Simulation summary

## rutile vanadium(IV) oxide (P4₂/mnm)
DFT (r2SCAN) results
V/N: 10 Å3/atom
observed: volume = 9.77 Å³/atom (diffraction)